First-principles data

With r2SCAN meta-GGA, we obtain for Sr3Nb4O12 (space group P4/mmm) a crystallographic density D$_x$ of 5.36 g cm⁻³, a formation energy with respect to competing phases of 15 meV atom⁻¹, an atomisation energy per atom of 6.54 eV atom⁻¹ and a DOS at E$_F$ of 0.19 per eV per atom. With r2SCAN meta-GGA, we obtain for Ta2ReIr (space group Fm-3m) a mean atomic volume of 16 Å^3/atom. With HSEsol, we obtain for Cs$_2$TaO$_2$N (space group Cmcm, #63) a calculated E$_g$ of 3.7 eV. Calculations on Cu5O2(PO4)2 (space group P-1) with a test of r²SCAN's magnetic order (no splitting calculated) yield an average altermagnetic spin splitting (HSE06) of 0.000 eV. With r2SCAN meta-GGA, we obtain for SrZrF6 (space group Fm-3m) a crystallographic density D$_x$ of 2.79 g cm⁻³, a formation energy with respect to competing phases of 58 meV atom⁻¹ and an atomisation energy per atom of 5.70 eV atom⁻¹. Calculations on ScCrV$_2$O$_6$ (space group P1, #1) with r²SCAN+U yield a calculated E$_g$ of 1.4 eV. Calculations on GdCoNi3B (space group Cmmm, No. 65) (ion: Ni, by: vacancy, directions: 1) with a learned potential (on structures that it relaxed and DFT didn't) yield an activation energy for Ni vacancy hopping (machine-learned force field) of 1.41 eV. With HSEsol, we obtain for K$_2$NaGaAs$_2$ (space group Ibam, #72) a mean atomic volume of 27 Å^3/atom. Experimentally, it has a volume of 27.31 Å³/atom (diffraction). Calculations on PtSnBr$_8$ (space group P2, #3) with vdW-DF-cx yield a net magnetization of 0.0 μ_B/atom. With r2SCAN meta-GGA, we obtain for GdMgIr$_4$ (space group F-43m, #216) a net magnetization of 1.1 μ_B/atom. Calculations on HfCo$_4$Ge$_2$ (space group P4$_2$/mnm, #136) (treated as non-magnetic) with DFT (PBE) yield a mean atomic volume of 13 Å^3/atom. Calculations on Ca(OH)Cl·5H$_2$O (space group P1, #1) with r²SCAN+D3 yield a net magnetization of 0.0 μ_B/atom. Calculations on TiSb2 (space group I4/mcm) with r2SCAN meta-GGA yield a bulk modulus B$_0$ of 94 GPa. In the lab, TiSb2 (I4/mcm) shows a bulk modulus of 91 GPa (CuAl2-type, resonant ultrasound spectroscopy). Calculations on TiIrGa (space group P6$_3$/mmc, #194) with DFT (PBE) yield a bulk modulus B$_0$ of 183 GPa. Calculations on CoGe(BO$_3$)$_2$ (space group R-3, #148) (double counting: following, kelvin: 1200) with PBEsol+DMFT at 1200 K yield a magnetic-ion contribution to the states at the poorer edge of the DMFT gap (0 if there is no gap or a wide band sets it) of 0.0 %. Calculations on LiBiCr$_2$O$_6$ (space group R3, #146) with r2SCAN meta-GGA yield a largest atomic magnetic moment of 1.81 μB, a magnetic polarization J of 0.45 T, an absolute value of the spin polarization at E$_F$ of 100 % and an energy by which FM order is favored over the best competing order of 19 meV per magnetic atom. Calculations on cubic perovskite strontium cobaltite (transition: Curie) with PBE force theorem yield a Curie–Weiss temperature from the magnetic force theorem of 566 K and a magnon bandwidth from the magnetic force theorem of 339 meV. Calculations on Na3Li(SO4)2 (space group P-4) (pair: Li Na) with a learned potential, in random cells that it relaxed and DFT didn't yield a chemical ordering energy predicted by a machine learning interatomic potential of -8 meV atom⁻¹. Calculations on CsAc$_2$CuSe$_4$ (space group Cmcm, #63) with r²SCAN+rVV10 yield a net magnetization of 0.0 μ_B/atom. With r2SCAN meta-GGA, we obtain for MgFe2O4 (space group R3m) a crystallographic density D$_x$ of 4.50 g cm⁻³, a formation energy with respect to competing phases of 54 meV atom⁻¹ and an atomisation energy per atom of 5.23 eV atom⁻¹. Measurements on MgFe2O4 (spinel, Fd-3m) find a density of 4.52 g/cm³ (X-ray density). With PBEsol+DMFT at 600 K with a fixed double counting, paramagnetic, we obtain for Co2NiGa (space group I4/mmm) (double counting: fixed, kelvin: 600) a paramagnetic DMFT band gap of 0.0 eV, a m*/m$_{band}$ (DMFT) of 2.2, a linear specific-heat coefficient γ (DMFT, per f.u.) of 53.3 mJ/(mol K²), a maximum persistent local magnetic moment along one axis in the paramagnetic state (DMFT) of 0.8 μB and a largest instantaneous local magnetic moment along one axis from DMFT of 1.59 μB. With a learned potential, on a structure that the potential relaxed and DFT didn't, we obtain for Li$_3$SrSiN$_3$ (space group C2/m, #12) a mean atomic volume of the structure optimised with a machine-learned potential and not with DFT of 11.00 Å^3/atom, a MLFF formation energy E$_{form}$ of the MLFF-optimised structure without DFT re-optimisation of -0.927 eV atom⁻¹ and a ΔE$_{MLIP}$ vs. competing phases (MLIP-relaxed, not DFT-relaxed) of 55 meV atom⁻¹. With DFT (PBE), we obtain for Ba2MnNbO6 (space group I4/mmm) a net magnetization of 0.0 μ_B/atom. With r2SCAN meta-GGA, we obtain for GdPd$_2$Bi (space group Fm-3m, #225) a crystallographic density D$_x$ of 11.58 g cm⁻³, a formation energy with respect to competing phases of 110 meV atom⁻¹, an atomisation energy per atom of 4.36 eV atom⁻¹ and a DOS at E$_F$ of 0.27 per eV per atom.